DFT results

LiCu2PSe4 (I-42m) by r2SCAN+rVV10 -> mean atomic volume 20.9 Å³/atom
VTi2O6 (P4_2/mnm, #136) by HSE06 -> mean atomic volume 10.1 Å³/atom
AlGa10Zn2Hf3 (P4mm, #99) by r2SCAN+rVV10 -> mean atomic volume 16.4 Å³/atom
CoMnP2O8 (P2_1/m, #11) by r2SCAN+U -> mean atomic volume 11.2 Å³/atom
NbHoRa2O6 (Fm-3m, #225) by r2SCAN -> mean atomic volume 15.5 Å³/atom
ZnPt3Y4 (Pmm2, #25) by r2SCAN -> mean atomic volume 22.4 Å³/atom
Cu3PSe2S2 (Pmn2_1, #31) by r2SCAN -> mean atomic volume 18.6 Å³/atom
C49 HfGe2 by r2SCAN -> mean atomic volume 17.8 Å³/atom [experiment: volume = 18.03 Å³/atom (diffraction)]
Al8In3AsP12 (P1, #1) by r2SCAN -> mean atomic volume 22.0 Å³/atom
Co3S4 (Fd-3m) by r2SCAN -> mean atomic volume 15.1 Å³/atom [experiment: volume = 14.91 Å³/atom (diffraction)]
Ti2SrBaO6 (I4mm, #107) by r2SCANh -> mean atomic volume 12.4 Å³/atom
AlGa2InO6 (P-1, #2) by r2SCAN -> mean atomic volume 11.1 Å³/atom
TaLuGe (P4/nmm, #129) by r2SCAN -> mean atomic volume 20.1 Å³/atom
PaSr2F11 (Ibam, #72) by r2SCAN -> mean atomic volume 19.1 Å³/atom
Co17Zr2 (P6_3/mmc, #194) by r2SCAN -> mean atomic volume 12.1 Å³/atom
Ga4Mn13Ge2Sb2O28 (C2/m, #12) by r2SCAN+U -> mean atomic volume 12.1 Å³/atom
FeLiSi4O10 (P2/c, #13) by r2SCAN+U -> mean atomic volume 13.9 Å³/atom
B2 PdZr by r2SCAN -> mean atomic volume 18.6 Å³/atom
In31WTe16S32 (Cm) by r2SCAN+rVV10 -> mean atomic volume 30.7 Å³/atom
Al2GaN3 (Cmc2_1, #36) by r2SCAN+rVV10 -> mean atomic volume 10.7 Å³/atom
InAuCd2Se2S2 (Cm, #8) by r2SCAN+rVV10 -> mean atomic volume 26.4 Å³/atom
Nb2ZrC (Cmmm, #65) by r2SCAN+rVV10 -> mean atomic volume 16.2 Å³/atom
FeSbS (P2_1/c, #14) by r2SCAN -> mean atomic volume 16.4 Å³/atom [experiment: volume = 16.59 Å³/atom (diffraction)]
GaY2C (P6_3/mmc, #194) by r2SCAN -> mean atomic volume 21.5 Å³/atom